Simulation summary

We ran PBE+D3(BJ) on ordered Mo$_{0.25}$W$_{0.75}$S$_2$ in Imm2 (biaxially strained by +0.8% in the (001) plane) and found that its volume is 17.6 Å³ per atom. When Al2Cu in C2/m (+0.5% biaxial strain in the (001) plane) is calculated with DFT-PBE, the volume is 14.7 Å³ per atom. As measured, unstrained Al2Cu (I4/mcm) has a volume of 14.96 Å³/atom (diffraction). When WSSe in P-6m2 is calculated with GFN1-xTB (tight binding), the volume is 17.8 Å³ per atom. When NaPtVF6 in P42nm is calculated with PBE+U, the volume is 14.0 Å³ per atom. We ran rVV10 on GeSb2S2Te2 in R3m (+3% biaxial strain in the (0001) plane) and found that its volume is 29.0 Å³ per atom. We ran PBE+D3(BJ) on PtSSe in P3m1 (P3m1 chemical order, 40% hetero-pairs) and found that its volume is 18.5 Å³ per atom. When CoNi$_3$Si$_4$ in Pm is calculated with GFN1-xTB (tight binding) (remark: doubtful: it relaxed to a cell whose proportions differ from the given one's by over 8%), the volume is 13.3 Å³ per atom. We ran PET-OMat-S (machine-learned potential) on PtCu$_3$Al in R3m and found that its volume is 13.4 Å³ per atom. When ordered Mg$_{0.5}$Zn$_{0.5}$Cl$_2$ in Cmmm is calculated with SevenNet-0 (machine-learned potential), the volume is 22.4 Å³ per atom. When ordered Ta$_{0.5}$Nb$_{0.5}$C in P-6 (biaxially strained by -2.4% in the (0001) plane) is calculated with DFT-PBEsol (remark: doubtful: the cell may not be fully relaxed), the volume is 11.6 Å³ per atom. We ran optB88-vdW on TaReS$_4$ in P-6m2 (pressure: 6 GPa) and found that its volume is 17.3 Å³ per atom. When WSe$_3$ in P4/ncc (biaxially strained by -2% in the (001) plane) is calculated with GFN1-xTB (tight binding), the volume is 26.3 Å³ per atom. When AlPO4 in I-4 (+1.2% uniaxial strain along [110]) is calculated with AM05, the volume is 14.9 Å³ per atom. In experiments on unstrained AlPO4 (P3121), the volume is 12.89 Å³/atom (diffraction). When rutile NiF2 in P42/mnm is calculated with MACE-MPA-0 (machine-learned potential), the volume is 11.3 Å³ per atom. Experiment gives NiF2 (P42/mnm) a volume of 11.11 Å³/atom (diffraction). We ran DFT-PBE on HgZn3Se4 in Cm and found that its volume is 26.0 Å³ per atom. When Fe$_2$CoPtNi$_4$ in Pmm2 (+4.5% [010] uniaxial strain) is calculated with MACE-MPA-0 (machine-learned potential), the volume is 12.1 Å³ per atom. We ran DFT-PBEsol on ZrTi$_5$ in P-6m2 and found that its volume is 17.6 Å³ per atom. We ran DFT (r2SCAN) on TiCoZn$_2$ in Fm-3m and found that its volume is 13.0 Å³ per atom. We ran PET-OMAD-S (machine-learned potential) on Hf3Zr2C2N3 in Cm and found that its volume is 11.9 Å³ per atom. When V$_2$CN in R-3m is calculated with DFT-PBEsol, the volume is 8.6 Å³ per atom. We ran DFT-PBE on ordered W$_{0.5}$Mo$_{0.5}$ in Cmmm (biaxially strained by -4.5% in the (001) plane) and found that its volume is 15.2 Å³ per atom. When Fe$_2$S$_3$ in R-3c is calculated with CHGNet 0.3.0 (machine-learned potential), the volume is 13.9 Å³ per atom. We ran DFT-PBEsol on hexagonal FeTe in P6$_3$/mmc and found that its volume is 17.3 Å³ per atom. When it is measured, the volume is 17.67 Å³/atom (diffraction). When 3R-MoS2 in R3m is calculated with rev-vdW-DF2, the volume is 18.0 Å³ per atom. When it is measured, the volume is 17.68 Å³/atom (diffraction).